{"formula": "PdCuLaO4", "sg": "C2/c", "xc": "PBE", "volume [Å³/atom]": 13}
{"formula": "cubic ZrOS", "xc": "PBE", "shear modulus [GPa]": 52, "Young's modulus [GPa]": 139}
{"formula": "RhDyGe2", "sg": "Immm", "xc": "r2SCAN", "remark": "4f moments left out", "magnetic moment [μB/atom]": 0.0}
{"formula": "Be8K5Rb3O12", "sg": "Pm", "xc": "r²SCAN+rVV10", "density [g/cm³]": 2.89, "energy above competing phases [meV/atom]": 9, "cohesive energy [eV/atom]": 4.92}
{"formula": "Ge2Sb2Te5", "sg": "P3m1", "xc": "r²SCAN+rVV10", "formation energy [eV/atom]": -0.1, "expt.": "Ge2Sb2Te5 (layered tetradymite-like, P-3m1): formation enthalpy = -96.16 kJ/mol (298 K, silver-saturated, extrapolated from 455-505 K, EMF of galvanic cells)"}
{"formula": "VCuCsF6", "sg": "C2/c", "xc": "r²SCAN+U", "density [g/cm³]": 4.27, "energy above competing phases [meV/atom]": -14}
{"formula": "Fe3Ti2Si", "sg": "P63/mmc", "xc": "r2SCAN", "volume [Å³/atom]": 13}
{"formula": "Pt3Ta", "sg": "Pm-3m", "xc": "PBE", "shear modulus [GPa]": 64.8, "Young's modulus [GPa]": 180}
{"formula": "MnThH8", "sg": "Amm2", "xc": "r2SCAN", "density [g/cm³]": 6.78, "energy above competing phases [meV/atom]": 66, "cohesive energy [eV/atom]": 3.00, "states at Fermi level [per eV per atom]": 0.08}
{"formula": "SrN2O4", "sg": "Cm", "xc": "HSE06", "computed least direct gap [eV]": 4.14, "density [g/cm³]": 2.57, "energy above competing phases [meV/atom]": 148, "expt.": "SrN2O4 (phase not stated): density = 2.8 g/cm³ (298 K)"}
{"formula": "PtK2I6", "sg": "Fm-3m", "xc": "r²SCAN+rVV10", "formation energy [eV/atom]": -0.9}
{"formula": "CePtAl", "sg": "Pnma", "xc": "r2SCAN", "volume [Å³/atom]": 21, "expt.": "volume = 20.89 Å³/atom (diffraction)"}
{"formula": "MnNaO2", "sg": "Pmmn", "xc": "r²SCAN+U", "volume [Å³/atom]": 11, "expt.": "volume = 10.84 Å³/atom (diffraction)"}
{"formula": "Ta3CAs", "sg": "Cmcm", "xc": "r2SCAN", "magnetic moment [μB/atom]": 0.0}
{"formula": "CoV3", "sg": "Pm-3n", "xc": "PBEsol", "volume [Å³/atom]": 12}
{"formula": "Li2NaAsO4", "sg": "Pmn21", "xc": "r2SCAN", "electronic permittivity by r2SCAN": 2.59}
{"formula": "TaHfCsO5", "sg": "C2/m", "xc": "r2SCAN", "magnetic moment [μB/atom]": 0.0}
{"formula": "SnZrOs2", "sg": "Fm-3m", "xc": "r2SCAN", "formation energy [eV/atom]": -0.3}
{"formula": "Ni2BaAs4", "sg": "I4/mmm", "xc": "r2SCAN", "computed band gap [eV]": 0.0}
{"formula": "Zn4Ni6Mn3Sb7", "sg": "R3", "xc": "r2SCAN", "formation energy [eV/atom]": -0.3}
{"formula": "FeF3", "sg": "P63/mcm", "xc": "r²SCAN+U", "density [g/cm³]": 3.32, "energy above competing phases [meV/atom]": 254, "expt.": "FeF3 (R-3c): density = 3.52 g/cm³ (293 K)"}
{"formula": "AgLuSe2", "sg": "P-3m1", "xc": "r2SCAN", "formation energy [eV/atom]": -1.4}
{"formula": "NbTbO4", "sg": "C2/m", "xc": "HSE06", "remark": "4f levels left out", "computed band gap [eV]": 5.2}
{"formula": "SrMn2H6", "sg": "I41md", "xc": "r2SCAN", "density [g/cm³]": 3.71, "energy above competing phases [meV/atom]": 28, "cohesive energy [eV/atom]": 2.77, "states at Fermi level [per eV per atom]": 0.20}
{"formula": "GaInCs2H4", "sg": "P21/m", "xc": "r2SCAN", "volume [Å³/atom]": 25}
{"formula": "Al3Rh2Sc", "sg": "P4/mmm", "xc": "r2SCAN", "remark": "the magnetic order is undecided", "largest atomic moment [μB]": 0.32, "magnetisation [T]": 0.07, "size of the spin polarisation at Fermi level [%]": 6, "lead of parallel spins over the best other order [meV per magnetic atom]": -2}
{"formula": "Au2PtMgO4", "sg": "P2/m", "xc": "r2SCAN", "volume [Å³/atom]": 13}
{"formula": "CrErO3", "sg": "Pnma", "xc": "PBE", "remark": "4f levels left out", "computed least direct gap [eV]": 1.54, "expt.": "optical gap = 3.28 eV (from a Tauc plot for a direct gap, at an unstated temperature, by diffuse reflectance, on a powder)"}
{"formula": "Ru2Ge3", "sg": "P-4c2", "xc": "r2SCAN", "density [g/cm³]": 9.14, "energy above competing phases [meV/atom]": 6, "cohesive energy [eV/atom]": 5.17, "expt.": "Ru2Ge3 (orthorhombic Ru2Ge3 type, Pbcn): density = 9.23 g/cm³ (X-ray density)"}
{"formula": "Ni2Sc2Si", "sg": "Fdd2", "xc": "r2SCAN", "magnetic moment [μB/atom]": 0.0}
{"formula": "LaRuSi3", "sg": "I4mm", "xc": "r2SCAN", "shear modulus [GPa]": 66, "Young's modulus [GPa]": 166}
{"formula": "MnK2O3", "sg": "C2/c", "xc": "r²SCAN+U", "lead of parallel spins over the best other order [meV per magnetic atom]": -63}